crystal	symmetry	functional	remark	bulk modulus B [GPa]	experiment
Cr12Sn3Si	Fm-3	GGA-PBEsol	-	217	-
Cu2ZnIn2SeS4	Cm	GGA-PBEsol	-	73	-
Y5ScNi2Zn4	C2/m	MACE-MPA-0 (machine-learned potential)	-	65	-
MgZn5S3Se3	Cm	GGA-PBEsol	-	67	-
δ-TaNO	-	GGA-PBEsol	-	216	-
RbMgRhCl6	P312	GGA-PBEsol	-	20	-
LaInPo2	Amm2	GGA-PBEsol	-	48	-
Mg2Ag3In	Cmmm	GGA-PBEsol	-	76	-
Zr3Fe2Au	P4/mmm	GGA-PBEsol	-	159	-
Ti2CSn	C2/m	r²SCAN	-	138	Ti2CSn (MAX phase, P63/mmc): bulk modulus 152 GPa
Co3NiCu2	Pm	EAM (force field)	-	162	-
TiRhPtZn	I-4m2	MACE-MPA-0 (machine-learned potential)	-	195	-
BaSrTi2O6 (BST50)	R3m	r²SCAN	-	130	-
K4ICl3	Pm-3m	PET-OMAD-S (machine-learned potential)	-	16	-
NbVNi6	P-6m2	HSEsol	-	253	-
Cu4Zn2Ge2S4Te3Se	P1	PET-OMAD-S (machine-learned potential)	-	67	-
Sc4GaGeC2	P-6m2	MACE-MPA-0 (machine-learned potential)	-	84	-
Na2LaSbTe2S2	P2/m	r²SCAN	-	33	-
NbCo2Al3	P4/mmm	GGA-PBEsol	-	177	-
YURh4B4C2	Cmmm	GGA-PBEsol	-	231	-
Ti3N	R-3c	GGA-PBEsol	-	167	-
Fe7Co	Fm-3m	GGA-PBEsol	doubtful	228	-
Y2Pt4InAl	P-3m1	PET-MAD-S 1.6 (machine-learned potential)	-	123	-
Ni15Sn4Sb	P4/mmm	PET-OMat-S (machine-learned potential)	-	164	-
RbLiH2BrCl3	P1	PET-MAD-S 1.6 (machine-learned potential)	-	13	-
SrWO4	P2/c	r²SCAN	doubtful: the cell may not be fully relaxed	90	SrWO4 (scheelite, I41/a): bulk modulus 63 GPa (powder, ADXRD in diamond-anvil cell)
BeCdHg2Te4	I-4	r²SCAN	-	44	-
In3GaP2Sb2	P3m1	MACE-MPA-0 (machine-learned potential)	-	53	-
W2MoSeS3Te2	Cm	PET-OMAD-S+D3(BJ) (machine-learned potential)	-	75	-
CoVS3	P2_1/m	GGA-PBEsol	-	101	-
GaAl3As3Sb	Amm2	GGA-PBEsol	-	65	-
Ti6In2O	Fm-3m	SevenNet-l3i5 (machine-learned potential)	-	128	-